Simulation summary

When Mn$_{3}$Ta$_{4}$O$_{13}$ [Cm] is calculated with PBE+U, the net magnetic moment is 0.25 μB/atom.
When Co [Fm-3m] is calculated with WC, the net magnetic moment is 1.64 μB/atom. In experiments on it, the saturation moment per atom is 1.7 μB (close-packed cubic).
We ran DFT-PBEsol on Mg$_{2}$ScTa [Pmm2] and found that its volume is 20.1 Å³/atom.
We ran rigid-ion Morse (force field) on Zr3GeO8 [Pmm2] (remark: doubtful: it relaxed to a cell whose proportions differ from the given one's by over 8%; without LO-TO splitting) and found that its highest zone-center phonon frequency is 1085 cm-1.
When fcc Nb is calculated with rSCAN, the volume is 18.6 Å³/atom. Measurements on Nb (Im-3m) find a volume of 17.98 Å³/atom (diffraction).
When GaYN$_{2}$ [P-4m2] is calculated with DFT-PBE, the density is 5.182 g/cm³, the mean distance to the nearest neighbour is 2.091 Å, the lattice constant a is 3.500 Å, the lattice constant c is 4.883 Å and the mean distance from the Y site to its 4 nearest neighbours is 2.232 Å.
When B$_{4}$SbAs$_{3}$ [P-43m] is calculated with GFN1-xTB (tight binding), the bulk modulus is 147 GPa.
We ran DFT-PBE on BiCl$_{3}$ [Pm-3m] and found that its volume is 40.0 Å³/atom. As measured, BiCl3 (Pna21) has a volume of 27.58 Å³/atom (diffraction).
When RuSi$_{2}$ [Fm-3m] is calculated with DFT-PBEsol, the density of states within about 0.2 eV of the Fermi level is 0.755 states/eV per atom and the mean Fermi velocity is 5.634 10⁵ m/s.
When Bi$_{2}$Pd [I4/mmm] ([110] axis strained uniaxially by -1.2%) is calculated with PBE+D3(BJ), the density of states within about 0.2 eV of the Fermi level is 0.397 states/eV per atom, the mean Fermi velocity is 9.071 10⁵ m/s, the energy relative to the unstrained cell is 0.734 meV/atom and the uniaxial stress, positive in tension is -0.690 GPa.
We ran DFT-r2SCAN on Cd$_{2}$YCP [P4mm] (with the lattice vectors of Mg$_{2}$YCP) and found that its density of states within about 0.2 eV of the Fermi level is 0.147 states/eV per atom.
We ran AM05 on ThGa$_{2}$ [I4$_{1}$/amd] (under biaxial strain of +0.8% in the (001) plane) and found that its volume is 21.7 Å³/atom. Experimentally, unstrained ThGa2 (I41/amd) has a volume of 21.95 Å³/atom (diffraction).
When Ga$_{2}$TeSe [P-6m2] (under 2 GPa pressure) is calculated with PET-MAD-S 1.6+D3(BJ) (machine-learned potential), the volume is 25.6 Å³/atom.
We ran DFT-PBE on Ba$_{2}$NbZrO$_{6}$ [P4/mmm] and found that its density is 6.291 g/cm³, its mean distance to the nearest neighbour is 2.247 Å, its lattice constant a is 4.181 Å, its lattice constant c is 8.378 Å and its mean distance from the Ba site to its 12 nearest neighbours is 2.958 Å.
We ran MACE-MPA-0+D3(BJ) (machine-learned potential) on NbOI2 [C2] (-3% uniaxial strain along [001], other dimensions held) and found that its lowest optical phonon at the zone centre (negative if imaginary) is 43.97 cm⁻¹.
When In2AlBi3 [P3m1] (on the lattice of In2AlSb3) is calculated with PBEsol+D3(BJ), the density of states within about 0.2 eV of the Fermi level is 0.044 states/eV per atom.
When Ti$_{3}$NbO$_{8}$ [P2/m] is calculated with DFT-PBE, the formation energy is -2.90 eV/atom.
When cubic perovskite SrNbO$_{3}$ [Pm-3m] is calculated with DFT-PBEsol, the volume is 13.0 Å³/atom. In the lab, SrNbO3 (Pnma) shows a volume of 13.07 Å³/atom (diffraction).
We ran GW (G0W0@PBE) on zincblende SiGe and found that its calculated band gap is 1.02 eV. As measured, Si0.5Ge0.5 (alloy, amorphous) has an optical gap of 1.43 eV (film, hydrogenated a-Si,Ge:H, about 50 at.% Ge, magnetron sputtered, Tauc plot).
When ZrMoCoSi2 [I-4m2] is calculated with MACE-MPA-0 (machine-learned potential), the lowest optical phonon at the zone centre (negative if imaginary) is 107.1 cm⁻¹.
When Zn4TeSe3 [P-43m] is calculated with DFT-PBE, the hole mass (harmonic mean over directions) is 0.200 m_e.
We ran revTPSS on HgPb [P-6m2] and found that its density of states within about 0.2 eV of the Fermi level is 0.402 states/eV per atom.
When La$_{2}$YLuO$_{6}$ [Pm] is calculated with B3LYP, the calculated smallest direct gap is 6.063 eV.
We ran PET-OMat-S (machine-learned potential) on YScAl2N4 [P2/m] and found that its volume is 10.8 Å³/atom.
When wurtzite AlSb [P6$_{3}$mc] (under biaxial strain of -0.75% in the (0001) plane) is calculated with DFT-PBEsol, the lattice constant a is 4.317 Å, the lattice constant c is 7.185 Å, the density is 4.260 g/cm³, the mean distance to the nearest neighbour is 2.656 Å, the shortest distance from Al to its first shell of neighbours is 2.656 Å and the longest distance from Al to its first shell of neighbours is 2.675 Å. In experiments on unstrained AlSb (cubic, F-43m), the density is 4.26 g/cm³ (298 K).
We ran rev-vdW-DF2 on NiSnS3 [R3m] and found that its density of states within about 0.2 eV of the Fermi level is 0.497 states/eV per atom.
When rhombohedral KNbO$_{3}$ (under biaxial strain of -1% in the (0001) plane) is calculated with SCAN (remark: doubtful: the result may have an error that comes from the set-up or the analysis), the hole mass (harmonic mean over directions) is 1.487 m_e.
We ran DFT-r2SCAN on NaMnBi [P4/nmm] (under biaxial strain of -0.75% in the (110) plane) (remark: doubtful) and found that its shortest distance from Na to its first shell of neighbours is 3.259 Å and its longest distance from Na to its first shell of neighbours is 3.439 Å.
We ran PET-OMat-S (machine-learned potential) on GaAlAsSb [Pmm2] and found that its volume is 26.8 Å³/atom.
We ran LAK on W$_{2}$TeO$_{9}$ [P4/mmm] (under biaxial strain of +2% in the (001) plane) and found that its volume is 14.2 Å³/atom.
When a two-dimensional (2D) nanosheet of Ga$_{2}$SeS is calculated with DFT-PBEsol (remark: doubtful), the electron affinity is 3.93 eV.
When PbZrO$_{2}$Se [P4mm] (under biaxial strain of -2% in the (100) plane) is calculated with DFT (LDA), the hole mass (harmonic mean over directions) is 0.448 m_e, the energy relative to the unstrained cell is 7.912 meV/atom and the mean in-plane stress, positive in tension is -3.321 GPa.